First-principles data

| compound | symmetry | case | method | calculated electronic band gap [eV] | experimental value |
|---|---|---|---|---|---|
| trigonal Zn2MgO3 | P3m1 | ordered, space group P3m1, 33% unlike pairs | PBE+D3 | 1.26 | Zn2MgO3 (alloy, P63mc): band gap 3.99 eV (film, optical transmission) |
| GeSi3 | P3m1 | - | PBE0 | 1.78 | - |